Mg6Pd2Cu (P-3m1) / TM / atomic volume: 17.1 Å^3/atom
Sn2SeS (I41/amd) / PET-OMat-S (machine-learned potential) / atomic volume: 26.4 Å^3/atom
orthorhombic Ti₄N₃ (Cmmm, no. 65), under uniaxial strain of -2.25% in the [010] direction / HSEsol / atomic volume: 10.3 Å^3/atom
monoclinic BaGeAs₂O₈ (C2/m, no. 12), biaxial ε∥ = -2%, (001) plane / rMS-RPBEl / atomic volume: 14.4 Å^3/atom
CdZn2STe2 (I-4m2) / vdW-DF-C09 / atomic volume: 26.5 Å^3/atom
4H-SiC, biaxial ε∥ = -1.2%, (0001) plane / DFT-LDA / atomic volume: 10.0 Å^3/atom [experiment: unstrained SiC (R3m): volume 10.34 Å³/atom (diffraction)]
Cu2CdSiSTe2Se (Cm) / DFT-LDA / atomic volume: 23.2 Å^3/atom
Al3Ga2PAs4 (Imm2), at 1 GPa / DFT (PBEsol) / atomic volume: 22.0 Å^3/atom
trigonal MgHg₂Zn₃Se₆ (P3m1, no. 156) / optPBE-vdW / atomic volume: 26.8 Å^3/atom
tetragonal HfRu₂Si₂ (I4/mmm, no. 139) / optB88-vdW / atomic volume: 15.6 Å^3/atom
tetragonal VTl₂F₄ (I4/mmm, no. 139) / HSE06 hybrid DFT / atomic volume: 17.8 Å^3/atom
CdCuOS (P4/nmm), -0.75% biaxial strain in the (100) plane / r²SCAN+SOC / atomic volume: 16.1 Å^3/atom